First-principles data

tetragonal tantalum niobium sulfide TaNbS8 (space group P422) | DFT-r2SCAN | a-axis length: 5.532 Å | cell length c: 6.160 Å
Mo6AlSi (space group Pm-3) | DFT-PBE | a-axis length: 4.938 Å
orthorhombic W2MoGe2Si4 (space group Fmm2) | DFT-r2SCAN | a-axis length: 4.597 Å | lattice parameter b: 13.78 Å | cell length c: 7.933 Å | density: 9.532 g/cc | average distance from each atom to its closest neighbor: 2.596 Å | separation of the closest pair of atoms: 2.578 Å
ScB2 (space group Cmmm) | DFT-PBEsol | a-axis length: 3.125 Å | lattice parameter b: 5.415 Å | cell length c: 3.484 Å | density: 3.751 g/cc | average distance from each atom to its closest neighbor: 2.039 Å | average bond length from Sc to its 12 closest atoms: 2.508 Å [experimental value: ScB2 (hexagonal, P6/mmm): density = 3.67 g/cm³ (theoretical density)]
ε-W2C, chlorine on the carbon site (Cl_C) (site 1 of 2), 1 in 9 | DFT-r2SCAN | a-axis length: 5.367 Å | cell length c: 4.707 Å | mean distance between the dopant and its 6 nearest neighbours: 2.364 Å | ΔV_atom/V_atom: 4.204 %
Ta2AgCu3 (space group P3m1), W substituting for Ta (next to 3 Ag, 3 Cu and 6 Ta), 12.5% W | DFT-r2SCAN | a-axis length: 2.769 Å | cell length c: 13.51 Å | mean distance between the dopant and its 12 nearest neighbours: 2.817 Å | ΔV_atom/V_atom: -0.821 %
cubic Laves phase CaAl2, lead on the aluminum site (Pb_Al), 1 in 32 | DFT-r2SCAN | a-axis length: 8.016 Å | mean distance between the dopant and its 6 nearest neighbours: 2.959 Å | ΔV_atom/V_atom: 1.174 %
hexagonal intermetallic CaIn2 (space group P63/mmc), under -2.4% of biaxial strain in the (0001) plane | DFT-PBEsol | a-axis length: 4.742 Å | cell length c: 7.724 Å [experimental value: unstrained CaIn2 (CaIn2 type, P63/mmc): a = 4.895, c = 7.75 Å]
cubic Na3AsSe3 (space group P213), iodine on the selenium site (I_Se), 1 in 12 | DFT-PBEsol | a-axis length: 8.887 Å | average distance from the dopant site to its nearest neighbor: 3.026 Å | ΔV_atom/V_atom: 2.491 %
tetragonal scandium indium nitride Sc3InN4 (space group I4/mmm) | DFT-PBEsol | a-axis length: 4.516 Å | cell length c: 9.069 Å
tetragonal copper gallium aluminum selenide Cu2GaAlSe4 (space group I-4), antimony on the selenium site (Sb_Se), 1 in 16 | DFT (LDA) | a-axis length: 5.509 Å | cell length c: 11.08 Å | mean distance between the dopant and its 4 nearest neighbours: 2.512 Å | ΔV_atom/V_atom: 1.456 %
CsHSO4 (space group P21/c) | DFT-PBEsol | a-axis length: 8.172 Å | lattice parameter b: 5.779 Å | cell length c: 11.03 Å | angle β between the conventional lattice vectors a and c: 119.6 ° [experimental value: a = 8.214, b = 5.809, c = 10.984 Å (296 K, X-ray diffraction, on the paper's own axes)]
Bi3SbSe6, sheet | DFT-PBEsol | a-axis length: 4.080 Å | lattice parameter b: 7.074 Å | distance between the outermost atomic planes: 6.963 Å
rhombohedral indium gallium aluminum arsenide InGa2Al2As5 (space group R3m) | DFT-PBEsol | a-axis length: 4.069 Å | cell length c: 49.92 Å | density: 4.753 g/cc | average distance from each atom to its closest neighbor: 2.469 Å | separation of the closest pair of atoms: 2.439 Å
hexagonal Ge2Sb2Te5 (space group P-3m1) | rVV10 | a-axis length: 4.351 Å | cell length c: 17.35 Å [experimental value: a = 4.2, c = 17.2 Å (stable trigonal, electron diffraction)]
ZnGa2S4 (space group I-42m) | DFT-r2SCAN | a-axis length: 5.190 Å | cell length c: 10.78 Å | density: 3.809 g/cc | average distance from each atom to its closest neighbor: 2.298 Å | separation of the closest pair of atoms: 2.293 Å [experimental value: a = 5.297 Å (tetragonal, powder, XRD); ZnGa2S4 (phase not stated): density = 3.8 g/cm³ (structure assignment uncertain)]
MnTe2 (space group Pa-3) | DFT-PBE | a-axis length: 6.678 Å [experimental value: a = 6.943 Å]
TaSe2 (space group P63/mmc), V substituting for Ta, 1 in 8 | PBE+D3(BJ) | a-axis length: 3.413 Å | cell length c: 12.66 Å | mean distance between the dopant and its 6 nearest neighbours: 2.542 Å | ΔV_atom/V_atom: -1.002 %
monoclinic gold phosphide Au2P3 (space group C2/m), silver on the gold site (Ag_Au) (2-fold site), 1 in 12 | DFT-PBE | a-axis length: 5.975 Å | lattice parameter b: 14.63 Å | cell length c: 4.764 Å | ΔV_atom/V_atom: 0.043 %
spinel MgSc2S4 | DFT-r2SCAN | a-axis length: 10.66 Å [experimental value: a = 10.63 Å (spinel)]
monoclinic copper chromium oxide CuCrO2 (space group C2/m), cobalt on the chromium site (Co_Cr), 1 in 8 | DFT-PBEsol | a-axis length: 4.934 Å | lattice parameter b: 2.936 Å | cell length c: 5.951 Å | mean distance between the dopant and its 6 nearest neighbours: 1.918 Å | ΔV_atom/V_atom: -0.986 %
trigonal Al3PAsSb (space group P3m1) | DFT-r2SCAN | a-axis length: 4.080 Å | cell length c: 10.04 Å
rhombohedral zinc tin oxide ZnSnO3 (space group R32), aluminum on the tin site (Al_Sn), 1 in 8 | DFT-PBE | a-axis length: 5.306 Å | cell length c: 14.31 Å | mean distance between the dopant and its 6 nearest neighbours: 1.971 Å | ΔV_atom/V_atom: -2.258 %
hexagonal intermetallic Pt2Sn3 (space group P63/mmc) | DFT-PBEsol | a-axis length: 4.354 Å | cell length c: 13.01 Å | density: 11.61 g/cc | average distance from each atom to its closest neighbor: 2.722 Å | separation of the closest pair of atoms: 2.685 Å [experimental value: a = 4.34, c = 12.96 Å (D5_b (Pt2Sn3 type))]